Calculated properties

According to SOGGA11-X, RbNa2P (Pmmn) has a calculated smallest direct gap of 2.177 eV.

At the HISS level, C10H8N2S (P-1) (pressurized to 3 GPa) shows a calculated smallest direct gap of 4.428 eV and a hole mass (harmonic mean over directions) of 2.244 m_e.

At the WC level, YSc4GaN6 (P3m1) shows a calculated smallest direct gap of 1.077 eV.

At the DSH level, C6H5BrN2 (P-1) shows a calculated smallest direct gap of 4.612 eV.

At the DFT-HSE06 level, In5AlAs4Sb2 (Pmm2) (cell parameters taken from In5AlP4Sb2) shows a calculated smallest direct gap of 0.800 eV.

According to DFT-HSE06, ordered CdGe0.5Si0.5N2 (I-42m) (biaxially strained by +1.5% in the (001) plane) has a calculated smallest direct gap of 1.791 eV.

Experimentally, Y2O3 (Ia-3) has a band gap of 5.6 eV (approximate). At the SOGGA11-X level, Gd2S3-type Y2O3 shows a calculated smallest direct gap of 6.418 eV.

According to PBE0, Ba2Al2O5 (P4/mmm) (pressurized to 20 GPa) has a calculated smallest direct gap of 3.329 eV.

As measured, Ba3GeO (Pnma) has an optical gap of 0.58 eV (at an unstated temperature, by diffuse reflectance, on a polycrystal). At the GW (G0W0 from r2SCAN) level, Ba3GeO (Pnma) (+2.4% shear strain between [001] and [100]) shows a calculated smallest direct gap of 0.652 eV.

At the DFT-r2SCAN level, Cs2Ba2STe2 (C2/m) shows a calculated smallest direct gap of 2.540 eV.

At the HSE06+D3(BJ) level, C7H6N4O (P-1) shows a calculated smallest direct gap of 2.921 eV and a hole mass (harmonic mean over directions) of 4.168 m_e.

At the DFT (LDA) level, AgZnGaS3 (Cm) (biaxially strained by -1% in the (001) plane) shows a calculated smallest direct gap of 0.667 eV.